compound  symmetry  case  functional  remark  result  expt.
Rb2Zn3(SeO3)4  P21/c  -  PBE+D3  -  average volume per atom 17.6 Å³ per atom  volume = 17.32 Å³/atom (293 K, diffraction)
triclinic CuWO4  P-1  -  rev-vdW-DF2  -  spin moment of copper 0.55 μB  ordered moment = 0.67 μB (triclinic cuproscheelite, for Cu)
yellow InCl  -  -  rev-vdW-DF2  -  calculated VBM–CBM gap 2.10 eV  -
Sr2SnSe5  P21212  -  revPBE  -  enthalpy of formation -1.12 eV/atom  -
FeSiO3  Pbca  -  HSE  -  spin moment of iron 3.49 μB  -
3R-CuFeO2  -  -  r2SCAN+D4  in its own antiferromagnetic order  net magnetization 0.00 μ_B/atom  saturation moment per atom = 1.25 μB (delafossite, rhombohedral, powder, in a saturating field, 8 K, pulsed-field magnetization)
orthorhombic HoFeO3  -  -  PBE0  -  average volume per atom 11.1 Å³ per atom  volume = 11.22 Å³/atom (diffraction)
AlAs  -  based on the r2SCAN crystal structure  mTASK  -  calculated VBM–CBM gap 2.72 eV  band gap = 2.16 eV
M'-YTaO4  P2/c  -  rVV10  -  average volume per atom 12.6 Å³ per atom  volume = 12.25 Å³/atom (diffraction)
H-phase Ti2CS  -  -  B3LYP  -  elastic stiffness c33 365 GPa; elastic stiffness c44 146 GPa; elastic stiffness c66 104 GPa  -
rock-salt NaBr  Fm-3m  -  BEEF-vdW  -  TO phonon frequency at Γ 128 cm^-1  zone-centre TO phonon = 134 cm⁻¹ (infrared reflectivity oscillator fit)
CaGeO3 perovskite  Pnma  -  r2SCAN+rVV10  -  unit-cell edge length a 5.270 angstrom; lattice parameter b 7.431 angstrom; cell parameter along the c axis 5.249 angstrom  a = 5.261, b = 5.27, c = 7.447 Å (orthorhombic GdFeO3-type perovskite, single crystal, 300 K, Pbnm setting, single-crystal X-ray diffraction, on the paper's own axes)